Simulation summary

Within DFT-PBEsol, Fe1 Ni3 Pd1 (Cmcm) is found to have a mass per unit volume of 9.778 g/cm³, a mean nearest-neighbour (NN) spacing of 2.482 Å, a lattice constant a of 3.569 Å, a cell length b of 17.86 Å, a lattice constant c of 3.605 Å and an average Pd-site bond length (12 nearest neighbors) of 2.578 Å.
Within hybrid DFT (HSE06), Cs4Au2AsP (Amm2) (-1.6% uniaxial strain along [100]) is found to have a volume per atom of 36.4 Å³ per atom.
Cu2 Ge1 Sn3 Te6 (C2/m) was studied in DFT (r2SCAN), where its volume per atom equals 26.6 Å³ per atom.
TaRh2Al5 (Cm) was studied in TM (remark: doubtful: it includes the strain energy of another functional's geometry), where its E$_f$ equals -0.46 eV per atom.
Ba1 Mn1 O6 Sr1 V1 (F$\bar{4}$3m) was studied in AM05, where its volume per atom equals 11.3 Å³ per atom.
Cd2 Fe3 Ga1 (P4/mmm) was studied in DFT (LDA) (remark: doubtful: it relaxed to a cell whose proportions differ from the given one's by over 8%), where its E$_f$ equals 0.20 eV per atom.
Mo1 Ta4 Zr1 (Amm2) (ε$_{biax}$ = -1.5% in the (010) plane) was studied in DFT-PBEsol, where its volume per atom equals 17.6 Å³ per atom.
Within HLE17, Cr1 Pt12 Zn3 (P4/mmm) (ε$_{biax}$ = -1.5% in the (001) plane) is found to have a DOS within ~0.4 eV of E$_F$ of 0.849 states/eV per atom, a spin polarization ratio near the Fermi energy of 10.45 % and a highest spin magnetic moment among all atomic sites of 3.831 μ_B.
Within hybrid DFT (HSE06), As1 Ba1 O6 V1 (P$\bar{3}$1c) is found to have a relative energy E$_{rel}$ (reference: P312 ordering) of -0.097 meV per atom.
Pd1 Se1 Sn1 Te3 (P3m1) (ε$_{biax}$ = +1.5% in the (0001) plane) was studied in hybrid DFT (HSE06), where its DOS within ~0.2 eV of E$_F$ equals 0.345 states/eV per atom.
Within DFT (r2SCAN), MnAl (manganese aluminum) (Pm$\bar{3}$m) (-0.75% [111] uniaxial strain) (remark: doubtful) is found to have a volume per atom of 13.8 Å³ per atom.
L12 triuranium silicide was studied in PBEsol+SOC (remark: doubtful: it includes the strain energy of another functional's geometry), where its total energy with respect to the Fmmm structure equals 30.35 meV per atom.
Ag2 Sc3 (I4/mmm) was studied in PET-OMat-S (machine-learned potential), where its E$_f$ equals -0.16 eV per atom.
orthorhombic barium indate (biaxially strained by +1% in the (001) plane, cell otherwise fixed) was studied in hybrid DFT (HSE06), where its theoretical lowest direct band-gap energy E$_{dir}$ equals 2.129 eV. Measurements on Ba2In2O5 (Ima2) find an optical gap of 2.94 eV (at an unstated temperature, by diffuse reflectance spectroscopy, on a polycrystal).
Within DFT (r2SCAN), Ag1 Cl6 Mo1 (R$\bar{3}$) (+2% strain along the [1$\bar{1}$00] axis, no transverse cell relaxation) is found to have a DOS within ~0.2 eV of E$_F$ of 0.453 states/eV per atom, a spin polarization ratio near the Fermi energy of 100 %, a highest spin magnetic moment among all atomic sites of 0.862 μ_B, a ΔE vs. the undeformed cell of 0.414 meV per atom and a stress along the uniaxial loading direction (positive for tension) of 0.478 GPa.
Within hybrid DFT (HSE06), ordered In$_{1.5}$Al$_{0.5}$O$_3$ (Cmc2$_1$) (fixed Lu$_3$AlO$_6$ cell) is found to have a mean nearest-neighbour (NN) spacing of 1.977 Å.
WMo5Al2 (P-4m2) was studied in DFT (r2SCAN), where its DOS within ~0.2 eV of E$_F$ equals 0.439 states/eV per atom.
Within hybrid DFT (HSE06), WPt4Ag3 (I4/mmm) (remark: doubtful: it includes the strain energy of another functional's geometry) is found to have an E$_f$ of -0.03 eV per atom.
Within DFT (r2SCAN), CaV2O6 (P-31m) (remark: doubtful) is found to have an electron effective mass of 2.39 mₑ.
Pb4Cd2Te5Se (C2/m) (-3% biaxial strain in the (001) plane) was studied in hybrid DFT (HSE06), where its theoretical lowest direct band-gap energy E$_{dir}$ equals 0.665 eV, its ΔE vs. the undeformed cell equals 11.90 meV per atom and its average of the two in-plane principal stresses (tension taken as positive) equals -2.068 GPa.
Within r2SCAN+D3(BJ), OsO$_4$ (osmium tetroxide) (I$\bar{4}$2m) is found to have a C$_{33}$ of 25.90 GPa, a C$_{44}$ of 13.41 GPa and a ν (Hill average) of 0.206.
Within DFT-PBEsol, Hg4 N12 O1 P6 (I$\bar{4}$3m) is found to have an electron effective mass of 0.76 mₑ.
Within rVV10, C$_{22}$H$_{12}$N$_2$O$_2$S (P$\bar{1}$) (remark: without LO-TO splitting) is found to have a top zone-centre optical mode of 3179 1/cm.
Ge2 Ni3 Ru3 Si2 (Cm) (ε$_{biax}$ = +0.5% in the (010) plane) was studied in hybrid DFT (HSE06), where its DOS within ~0.2 eV of E$_F$ equals 0.339 states/eV per atom, its ΔE vs. the undeformed cell equals 0.426 meV per atom and its average of the two in-plane principal stresses (tension taken as positive) equals 1.090 GPa.